Computed values

When wurtzite CdTe [P63mc] is calculated with Stillinger-Weber (force field), the GH is 19.94 GPa, the Young's modulus (Voigt–Reuss–Hill average) is 51.75 GPa, the single-crystal elastic constant C11 is 70.57 GPa, the single-crystal elastic constant C12 is 30.33 GPa, the single-crystal elastic constant C13 is 26.96 GPa and the single-crystal elastic constant C33 is 73.86 GPa. In experiments on CdTe (F-43m), the shear modulus is 14.2 GPa. In experiments on CdTe (cubic, F-43m), the Young's modulus is 36.52 GPa.
When SnSi7 [No. 215] is calculated with GFN1-xTB (tight binding), the GH is 39.69 GPa, the Young's modulus (Voigt–Reuss–Hill average) is 103.1 GPa, the single-crystal elastic constant C11 is 124.7 GPa, the single-crystal elastic constant C12 is 65.47 GPa and the single-crystal elastic constant C44 is 48.31 GPa.
When full-Heusler TaFe2Al is calculated with r²SCAN+rVV10, the GH is 165.2 GPa, the Young's modulus (Voigt–Reuss–Hill average) is 404.3 GPa, the νH is 0.224, the longitudinal sound speed in the polycrystalline material is 6.617 km s⁻¹, the shear sound speed (polycrystalline) is 3.948 km s⁻¹ and the Debye temperature (elastic) is 560.3 K.
When Ru4GeSi3 [No. 146] is calculated with PET-OMat-S (machine-learned potential), the GH is 82.38 GPa, the Young's modulus (Voigt–Reuss–Hill average) is 215.4 GPa, the single-crystal elastic constant C11 is 318.6 GPa, the single-crystal elastic constant C12 is 132.8 GPa, the single-crystal elastic constant C13 is 109.5 GPa and the single-crystal elastic constant C33 is 334.7 GPa.
We ran SevenNet-0 (machine-learned potential) on SnCuSi2O6 [No. 15] and found that its GH is 36.10 GPa, its Young's modulus (Voigt–Reuss–Hill average) is 92.69 GPa, its νH is 0.284, its longitudinal sound speed in the polycrystalline material is 5.340 km s⁻¹, its shear sound speed (polycrystalline) is 2.934 km s⁻¹ and its Debye temperature (elastic) is 411.6 K.
We ran PET-OMAD-S (machine-learned potential) on cubic MoC (P = 3 GPa) and found that its GH is 118.5 GPa, its Young's modulus (Voigt–Reuss–Hill average) is 318.8 GPa, its single-crystal elastic constant C11 is 662.8 GPa, its single-crystal elastic constant C12 is 183.9 GPa, its single-crystal elastic constant C44 is 70.88 GPa and its νH is 0.345. Experiment gives MoC (hexagonal) at ambient pressure a Poisson's ratio of 0.204.
We ran MACE-MPA-0 (machine-learned potential) on RbBiO2 [R-3m] and found that its GH is 34.43 GPa, its Young's modulus (Voigt–Reuss–Hill average) is 87.71 GPa, its single-crystal elastic constant C11 is 120.7 GPa, its single-crystal elastic constant C12 is 42.37 GPa, its single-crystal elastic constant C13 is 36.51 GPa and its single-crystal elastic constant C33 is 110.4 GPa.
When LaEuRu4Al6 [No. 191] is calculated with MACE-MPA-0 (machine-learned potential), the GH is 41.31 GPa, the Young's modulus (Voigt–Reuss–Hill average) is 110.3 GPa, the single-crystal elastic constant C11 is 139.6 GPa, the single-crystal elastic constant C12 is 79.12 GPa, the single-crystal elastic constant C13 is 102.4 GPa and the single-crystal elastic constant C33 is 176.1 GPa.
We ran MACE-MPA-0+D3(BJ) (machine-learned potential) on Hf2SiGeO8 [No. 82] and found that its GH is 101.8 GPa, its Young's modulus (Voigt–Reuss–Hill average) is 266.6 GPa, its single-crystal elastic constant C11 is 422.4 GPa, its single-crystal elastic constant C12 is 172.8 GPa, its single-crystal elastic constant C13 is 146.9 GPa and its single-crystal elastic constant C33 is 340.5 GPa.
When Ge [P43212] is calculated with vdW-DF-cx, the GH is 48.73 GPa, the Young's modulus (Voigt–Reuss–Hill average) is 116.1 GPa, the νH is 0.192, the calculated Vickers hardness (empirical relation) is 7.359 GPa and the longitudinal sound speed in the polycrystalline material is 4.764 km s⁻¹. Measurements on Ge (Fd-3m) find a Young's modulus of 131.9 GPa (298 K) and a longitudinal speed of sound of 5.41 km/s. Measurements on Ge (diamond, Fd-3m) find a shear modulus of 56.6 GPa (isotropic polycrystal average), a Poisson's ratio of 0.27 (300 K) and a Knoop hardness of 780 kgf/mm², or 7.65 GPa (300 K).
We ran r²SCAN+D3(BJ) on CdI2-type MgI2 [No. 164] and found that its GH is 10.51 GPa, its Young's modulus (Voigt–Reuss–Hill average) is 26.13 GPa, its single-crystal elastic constant C11 is 50.08 GPa, its single-crystal elastic constant C12 is 13.64 GPa and its single-crystal elastic constant C13 is 5.27 GPa.
We ran PET-OMat-S (machine-learned potential) on In2As2AlP5 [No. 160] and found that its GH is 20.17 GPa, its Young's modulus (Voigt–Reuss–Hill average) is 53.90 GPa, its νH is 0.336, its longitudinal sound speed in the polycrystalline material is 4.567 km s⁻¹, its shear sound speed (polycrystalline) is 2.269 km s⁻¹ and its Debye temperature (elastic) is 263.6 K.
When HfO2 [No. 29] is calculated with DFT (PBE), the GH is 104.8 GPa, the Young's modulus (Voigt–Reuss–Hill average) is 266.9 GPa, the E − E(P42/nmc) is -26.57 meV atom⁻¹, the νH is 0.274 and the longitudinal sound speed in the polycrystalline material is 5.738 km s⁻¹. When HfO2 (P21/c) is measured, the shear modulus is 109.2 GPa (powder, sonic resonance at room temperature). When HfO2 (monoclinic, P21/c) is measured, the Young's modulus is 246 GPa (ceramic, 298 K). When HfO2 (phase not stated) is measured, the Poisson's ratio is 0.25 (bulk value).
When B2 MgSc [No. 221] is calculated with MACE-MPA-0 (machine-learned potential), the GH is 30.11 GPa, the Young's modulus (Voigt–Reuss–Hill average) is 75.23 GPa, the single-crystal elastic constant C11 is 68.63 GPa, the single-crystal elastic constant C12 is 40.69 GPa, the single-crystal elastic constant C44 is 50.02 GPa and the νH is 0.249.
When MgCd2Zn3O6 [R3] is calculated with SevenNet-l3i5 (machine-learned potential), the GH is 30.76 GPa, the Young's modulus (Voigt–Reuss–Hill average) is 84.38 GPa, the single-crystal elastic constant C11 is 152.2 GPa, the single-crystal elastic constant C12 is 90.77 GPa, the single-crystal elastic constant C13 is 84.58 GPa and the single-crystal elastic constant C33 is 162.2 GPa.
We ran r2SCAN meta-GGA on rock salt MgO and found that its GH is 138.2 GPa, its Young's modulus (Voigt–Reuss–Hill average) is 326.7 GPa, its single-crystal elastic constant C11 is 321.1 GPa, its single-crystal elastic constant C12 is 96.30 GPa and its single-crystal elastic constant C44 is 158.6 GPa. In the lab, it shows a shear modulus of 131 GPa, a Young's modulus of 305 GPa (polycrystal, fully dense), a C11 of 297.08 GPa (single crystal, 298 K), a C12 of 99.6 GPa (rocksalt (cubic periclase), single crystal, 300 K, Brillouin light scattering) and a C44 of 148 GPa (single crystal, 293 K, ultrasonic).
When Hf2TiO6 [No. 71] is calculated with SevenNet-0 (machine-learned potential), the GH is 82.76 GPa, the Young's modulus (Voigt–Reuss–Hill average) is 222.0 GPa, the νH is 0.341, the longitudinal sound speed in the polycrystalline material is 6.212 km s⁻¹, the shear sound speed (polycrystalline) is 3.051 km s⁻¹ and the Debye temperature (elastic) is 467.4 K.
When hcp Sn is calculated with GFN1-xTB (tight binding), the GH is 57.04 GPa, the Young's modulus (Voigt–Reuss–Hill average) is 155.3 GPa, the E − E(I4/mmm) is -61.85 meV atom⁻¹, the νH is 0.361, the longitudinal sound speed in the polycrystalline material is 5.161 km s⁻¹ and the shear sound speed (polycrystalline) is 2.408 km s⁻¹. Experiment gives Sn (I41/amd) a Poisson's ratio of 0.36 and a transverse speed of sound of 1.67 km/s (298 K). Experiment gives Sn (phase not stated) a longitudinal speed of sound of 3.32 km/s (bulk (plate) velocity). Experiment gives Sn (β, I41/amd) a shear modulus of 18 GPa and a Young's modulus of 50 GPa.
We ran PET-OMat-S+D3(BJ) (machine-learned potential) on ZrSn2S4Se2 [No. 156] and found that its GH is 23.28 GPa, its Young's modulus (Voigt–Reuss–Hill average) is 58.60 GPa, its single-crystal elastic constant C11 is 127.3 GPa, its single-crystal elastic constant C12 is 36.81 GPa, its single-crystal elastic constant C13 is 15.94 GPa and its single-crystal elastic constant C33 is 39.12 GPa.
We ran PET-OMat-S (machine-learned potential) on Hf2Zr5N7 [C2/m] and found that its GH is 130.7 GPa, its Young's modulus (Voigt–Reuss–Hill average) is 331.9 GPa, its νH is 0.269, its longitudinal sound speed in the polycrystalline material is 6.782 km s⁻¹, its shear sound speed (polycrystalline) is 3.810 km s⁻¹ and its Debye temperature (elastic) is 551.3 K.
We ran SevenNet-0 (machine-learned potential) on BaZn [No. 221] and found that its GH is 8.31 GPa, its Young's modulus (Voigt–Reuss–Hill average) is 21.55 GPa, its single-crystal elastic constant C11 is 26.88 GPa, its single-crystal elastic constant C12 is 13.09 GPa, its single-crystal elastic constant C44 is 9.41 GPa and its νH is 0.297.
We ran PET-MAD-S 1.6+D3(BJ) (machine-learned potential) on InAlPAs [No. 156] and found that its GH is 33.14 GPa, its Young's modulus (Voigt–Reuss–Hill average) is 85.60 GPa, its single-crystal elastic constant C11 is 114.6 GPa, its single-crystal elastic constant C12 is 51.09 GPa, its single-crystal elastic constant C13 is 35.09 GPa and its single-crystal elastic constant C33 is 144.1 GPa.
When Na3As [No. 194] is calculated with DFT (PBEsol), the GH is 13.96 GPa, the Young's modulus (Voigt–Reuss–Hill average) is 34.97 GPa, the single-crystal elastic constant C11 is 46.57 GPa, the single-crystal elastic constant C12 is 19.38 GPa, the single-crystal elastic constant C13 is 5.96 GPa and the single-crystal elastic constant C33 is 56.81 GPa.
We ran SevenNet-0 (machine-learned potential) on bcc Li and found that its GH is 5.07 GPa, its Young's modulus (Voigt–Reuss–Hill average) is 13.88 GPa, its single-crystal elastic constant C11 is 20.19 GPa, its single-crystal elastic constant C12 is 16.42 GPa, its single-crystal elastic constant C44 is 9.58 GPa and its νH is 0.369. Experiment gives Li (Im-3m) a shear modulus of 4.3 GPa (bcc), a Young's modulus of 11.7 GPa (bcc), a C11 of 13.42 GPa (bcc, single crystal, 298 K), a C12 of 11.3 GPa (single crystal), a C44 of 8.78 GPa (bcc, single crystal, 298 K) and a Poisson's ratio of 0.3734 (298 K, quasi-isotropic).
When In2AlGaSb3As [No. 38] is calculated with DFT (PBEsol), the GH is 25.28 GPa, the Young's modulus (Voigt–Reuss–Hill average) is 64.86 GPa, the νH is 0.283, the calculated Vickers hardness (empirical relation) is 3.817 GPa, the longitudinal sound speed in the polycrystalline material is 3.970 km s⁻¹ and the shear sound speed (polycrystalline) is 2.183 km s⁻¹.
We ran PET-OMAD-S (machine-learned potential) on Pb2CGe [No. 160] and found that its GH is 18.30 GPa, its Young's modulus (Voigt–Reuss–Hill average) is 48.99 GPa, its single-crystal elastic constant C11 is 70.65 GPa, its single-crystal elastic constant C12 is 37.01 GPa, its single-crystal elastic constant C13 is 38.30 GPa and its single-crystal elastic constant C33 is 90.01 GPa.
When ScBiFe2O6 [No. 146] is calculated with MACE-MPA-0 (machine-learned potential), the GH is 54.26 GPa, the Young's modulus (Voigt–Reuss–Hill average) is 143.1 GPa, the single-crystal elastic constant C11 is 238.2 GPa, the single-crystal elastic constant C12 is 123.3 GPa, the single-crystal elastic constant C13 is 80.94 GPa and the single-crystal elastic constant C33 is 171.1 GPa.
We ran PET-MAD-S 1.6 (machine-learned potential) on NbSiC2 [P3m1] and found that its GH is 102.7 GPa, its Young's modulus (Voigt–Reuss–Hill average) is 262.7 GPa, its single-crystal elastic constant C11 is 348.8 GPa, its single-crystal elastic constant C12 is 89.21 GPa, its single-crystal elastic constant C13 is 126.9 GPa and its single-crystal elastic constant C33 is 409.5 GPa.
We ran PET-OMat-S (machine-learned potential) on CaAl2Si2-type BaCd2As2 [P-3m1] and found that its GH is 24.46 GPa, its Young's modulus (Voigt–Reuss–Hill average) is 61.69 GPa, its single-crystal elastic constant C11 is 78.99 GPa, its single-crystal elastic constant C12 is 24.45 GPa, its single-crystal elastic constant C13 is 25.69 GPa and its single-crystal elastic constant C33 is 77.29 GPa.
When FeCo3 [No. 221] is calculated with MEAM (force field), the GH is 84.07 GPa, the Young's modulus (Voigt–Reuss–Hill average) is 222.8 GPa, the single-crystal elastic constant C11 is 278.1 GPa, the single-crystal elastic constant C12 is 179.5 GPa, the single-crystal elastic constant C44 is 120.1 GPa and the νH is 0.325.
When ScGaAl2O6 [No. 146] is calculated with DFT (PBE), the GH is 97.57 GPa, the Young's modulus (Voigt–Reuss–Hill average) is 251.4 GPa, the single-crystal elastic constant C11 is 363.4 GPa, the single-crystal elastic constant C12 is 155.1 GPa and the single-crystal elastic constant C13 is 107.2 GPa.
When CuAu-I-type Ga2AsSb is calculated with DFT (PBE), the GH is 32.95 GPa, the Young's modulus (Voigt–Reuss–Hill average) is 81.38 GPa, the single-crystal elastic constant C11 is 99.43 GPa, the single-crystal elastic constant C12 is 18.60 GPa, the single-crystal elastic constant C13 is 35.27 GPa and the single-crystal elastic constant C33 is 83.57 GPa.